DFT results

PBE+D3 run on tetragonal SnCdO2 in P4mm, no. 99 finished: average electron effective mass = 0.43 m_e
DFT (PBEsol) run on orthorhombic BiSrLa in Imm2, no. 44 finished: density = 6.884 g/cm3, nearest-neighbor distance averaged over all atoms = 3.366 Å, unit-cell edge length a = 4.785 Å, lattice parameter b = 4.895 Å, lattice constant c = 17.94 Å, La-site bond distance averaged over the first neighbor shell = 3.442 Å
rigid-ion Morse (force field) run on monoclinic Zn2MgO3 in Cm, no. 8, +2.4% biaxial strain in the (100) plane, other dimensions held finished: strain energy per atom = 12.55 meV/atom, avg. in-plane stress (+ = tension) = 6.730 GPa
PET-OMAD-S (machine-learned potential) run on orthorhombic ZnMgO2 in Pmn21, no. 31, +1% biaxial strain in the (001) plane finished: average volume per atom = 12.0 A^3/atom
rev-vdW-DF2 run on SnGeSeTe, 2D sheet, +2% uniaxial strain along a shortest lattice vector (remark: doubtful) finished: ionisation energy = 4.97 eV
WC run on cubic perovskite CaHfO3 in Pm-3m, at 8 GPa finished: average electron effective mass = 0.48 m_e
SevenNet-l3i5 (machine-learned potential) run on trigonal Rb3As5O9 in P31m, no. 157 finished: ΔEf = -1.44 eV per atom
HSE06 hybrid DFT run on trigonal AlInBN3 in P3m1, no. 156 finished: theoretical Eg^dir = 0.696 eV
r2SCAN meta-GGA run on half-Heusler BiCuMg finished: average volume per atom = 21.4 A^3/atom
GFN1-xTB (tight binding) run on tetragonal PbSnSi14 in P-42m, no. 111 finished: Hill-averaged shear modulus GH = 36.56 GPa, aggregate Young's modulus Y (VRH) = 94.86 GPa, single-crystal elastic constant C11 = 114.2 GPa, single-crystal elastic constant C12 = 59.89 GPa, single-crystal elastic constant C13 = 59.86 GPa, single-crystal elastic constant C33 = 114.8 GPa
DFT-LDA run on trigonal Ga8Se5S3 in P3m1, no. 156, -3% biaxial strain in the (0001) plane finished: theoretical Eg^dir = 1.419 eV
Stillinger-Weber (force field) run on Cd2SSe in Cm, Cm order with 44% unlike pairs finished: average volume per atom = 26.2 A^3/atom
rev-vdW-DF2 run on Hf2ZrNbO8 in P-4m2, +1% biaxial strain in the (110) plane (remark: doubtful) finished: electronic DOS in a window of about ±0.4 eV centered on the Fermi energy = 0.260 states/eV per atom
DFT (PBE) run on rhombohedral BFO in R3m, no. 160 finished: largest atomic spin magnetic moment = 3.709 Bohr magnetons [expt.: BiFeO3 (rhombohedrally distorted perovskite, R3c): ordered moment = 4.11 μB (single crystal, for Fe)]
MACE-MPA-0 (machine-learned potential) run on H2FeO2, 2D sheet, +0.5% biaxial strain in its plane finished: lowest q = 0 optical phonon frequency ν_opt (minus sign if imaginary) = 188.5 cm^-1
PBEsol+U run on ilmenite-type cobalt metastannate, on the lattice of MnSnO3 finished: total magnetic moment per atom = 0.00 μ_B/atom
PBE+U run on orthorhombic MnCaCsO3 in Cmce, no. 64 finished: ΔEf = -2.18 eV per atom
DFT (PBE) run on orthorhombic Nb2CN in Pmm2, no. 25, +1% biaxial strain in the (100) plane finished: unit-cell edge length a = 2.860 Å, lattice parameter b = 3.045 Å, lattice constant c = 5.255 Å, density = 7.688 g/cm3, nearest-neighbor distance averaged over all atoms = 2.254 Å, minimum first-shell distance around N = 2.262 Å
DFT (PBEsol) run on trigonal lanthanum yttrium oxide in P3m1, no. 156, at 5 GPa finished: static dielectric constant = 19.2 [expt.: LaYO3 (Pnma): static permittivity = 29 (film, La2O3 and Y2O3 combined 1:1)]
PW91 run on titanium mononitride finished: electronic DOS in a window of about ±0.2 eV centered on the Fermi energy = 0.425 states/eV per atom, ⟨vF⟩ = 7.014 10⁵ m/s
DFT (PBEsol) run on rhombohedral MoNb4N5 in R-3m, no. 166, at 5 GPa (remark: doubtful) finished: electronic DOS in a window of about ±0.2 eV centered on the Fermi energy = 0.481 states/eV per atom
DFT (PBE) run on rhombohedral HfMnO3 in R3c, no. 161, -0.75% biaxial strain in the (0001) plane finished: total magnetic moment per atom = 0.00 μ_B/atom
PET-OMat-S (machine-learned potential) run on monoclinic LN in P21/c, no. 14, +2% uniaxial strain along [010] finished: strain energy per atom = 1.685 meV/atom, uniaxial normal stress (compression negative) = 2.114 GPa
PET-OMat-S (machine-learned potential) run on monoclinic Al2TaTi in P2/m, no. 10 finished: ΔEf = -0.14 eV per atom